Simulation summary

With r2SCAN, we obtain for In4Al3P2Sb5 in R3m (remark: without LO-TO splitting) a highest optical phonon frequency at Γ of 416 1/cm.
With PBEsol, we obtain for Au3AgCu2 in P4/mmm (remark: without LO-TO splitting) a highest optical phonon frequency at Γ of 201 1/cm.
With PET-MAD-S 1.6 (machine-learned potential), we obtain for Sc2PtGa3 in P3m1 (remark: without LO-TO splitting) a highest optical phonon frequency at Γ of 245 1/cm.
Calculations on RbIrSe2 in R-3m with GAM (remark: without LO-TO splitting) yield a highest optical phonon frequency at Γ of 192 1/cm.
Calculations on AlZn3 in R-3m (-3% biaxial strain parallel to (0001)) with PET-OMat-S (machine-learned potential) (remark: without LO-TO splitting) yield a highest optical phonon frequency at Γ of 240 1/cm.
Calculations on Si5C in P3m1 (at 4 GPa) with GFN1-xTB (tight binding) (remark: without LO-TO splitting) yield a highest optical phonon frequency at Γ of 660 1/cm.
With PBEsol, we obtain for MoRhCu4 in F-43m (remark: without LO-TO splitting) a highest optical phonon frequency at Γ of 416 1/cm.
Calculations on CuHg2AlS4 in I-42m (fixed CuHg2AlSe4 cell) with r2SCAN (remark: without LO-TO splitting) yield a highest optical phonon frequency at Γ of 333 1/cm.
Calculations on Cs3PS3 in R3m with BLYP (remark: doubtful: it relaxed to a cell whose proportions differ from the given one's by over 8%; without LO-TO splitting) yield a highest optical phonon frequency at Γ of 402 1/cm.
With r2SCAN, we obtain for Pd4S in P-421c (+1% uniaxial strain along [110]) (remark: without LO-TO splitting) a highest optical phonon frequency at Γ of 320 1/cm.
Calculations on Ga5BP6 in Pmm2 with PET-OMAD-S+D3(BJ) (machine-learned potential) (remark: without LO-TO splitting) yield a highest optical phonon frequency at Γ of 679 1/cm.
With GFN1-xTB (tight binding), we obtain for SC16 GaAs in Pa-3 (+1% uniaxial strain along [001]) (remark: without LO-TO splitting) a highest optical phonon frequency at Γ of 229 1/cm. In experiments on unstrained GaAs (F-43m), the highest zone-centre phonon is 269.1 cm⁻¹ (polycrystal, 295 K, micro-Raman).
With PET-OMat-S (machine-learned potential), we obtain for V2Mn3Al in Cmmm (+1.6% uniaxial strain parallel to [100]) (remark: without LO-TO splitting) a highest optical phonon frequency at Γ of 385 1/cm.
With MACE-MPA-0 (machine-learned potential), we obtain for Y2Hf2O7 in C2/m (remark: without LO-TO splitting) a highest optical phonon frequency at Γ of 787 1/cm.
Calculations on K2NaLiSSe in Pmm2 (+1% biaxial strain parallel to (100)) with r2SCAN (remark: without LO-TO splitting) yield a highest optical phonon frequency at Γ of 299 1/cm.
With PBEsol, we obtain for Be4Se3O in P-43m (on the lattice of Be4S3O) (remark: without LO-TO splitting) a highest optical phonon frequency at Γ of 749 1/cm.
Calculations on FeAu5 in Cmmm (fixed PdAu5 cell) with PBEsol (remark: without LO-TO splitting) yield a highest optical phonon frequency at Γ of 163 1/cm.
Calculations on Ir2Si in I4/mmm (on the lattice of Pt2Si) with HSE06 (remark: without LO-TO splitting) yield a highest optical phonon frequency at Γ of 347 1/cm.
With SOGGA, we obtain for CsAgPo in P4/nmm (remark: without LO-TO splitting) a highest optical phonon frequency at Γ of 99 1/cm.
With r2SCAN, we obtain for Ta2RuNi in P4/mmm (remark: without LO-TO splitting) a highest optical phonon frequency at Γ of 225 1/cm.
With SevenNet-l3i5 (machine-learned potential), we obtain for Ca2Cu4Te3Se in Cm (at 1.5 GPa) (remark: without LO-TO splitting) a highest optical phonon frequency at Γ of 202 1/cm.
Calculations on stannite-type Cu2ZnSiTe4 (under biaxial strain of +2.4% in the (100) plane, other dimensions fixed) with r2SCAN (remark: without LO-TO splitting) yield a highest optical phonon frequency at Γ of 329 1/cm.
With BEEF-vdW, we obtain for Mg2ScPd3 in P4/mmm (remark: without LO-TO splitting) a highest optical phonon frequency at Γ of 283 1/cm.
With r2SCAN+D4, we obtain for AlAs (+2% biaxial strain parallel to (111)) (remark: without LO-TO splitting) a highest optical phonon frequency at Γ of 355 1/cm. Experimentally, unstrained AlAs (zinc blende, F-43m) has a highest zone-centre phonon of 363 cm⁻¹ (Raman).
Calculations on Sc2PN in P4/mmm with rVV10 (remark: without LO-TO splitting) yield a highest optical phonon frequency at Γ of 432 1/cm.
Calculations on F in I4/m (at 1 GPa) with HSE06+D3(BJ) (remark: without LO-TO splitting) yield a highest optical phonon frequency at Γ of 1102 1/cm.
With MACE-MPA-0 (machine-learned potential), we obtain for RbNaAg2Te2 in P-3m1 (remark: without LO-TO splitting) a highest optical phonon frequency at Γ of 141 1/cm.
Calculations on K2NaAuF6 in Fm-3m with r2SCAN (remark: doubtful: the cells may be in different spin or electronic states, so their differences needn't come from the stated change; without LO-TO splitting) yield a highest optical phonon frequency at Γ of 510 1/cm.
Calculations on GeSi9C2 in Pmm2 with r2SCAN (remark: without LO-TO splitting) yield a highest optical phonon frequency at Γ of 630 1/cm.
Calculations on B19 TiAu martensite (-1% biaxial strain parallel to (100)) with HSE06 (remark: without LO-TO splitting) yield a highest optical phonon frequency at Γ of 231 1/cm.
Calculations on Au2AgCu2Sn in P-4m2 with PBEsol (remark: without LO-TO splitting) yield a highest optical phonon frequency at Γ of 184 1/cm.
Calculations on Zr2CuAs4 in P-4m2 (+1.5% biaxial strain in the (001) plane, other dimensions held) with MACE-MPA-0 (machine-learned potential) (remark: without LO-TO splitting) yield a highest optical phonon frequency at Γ of 199 1/cm.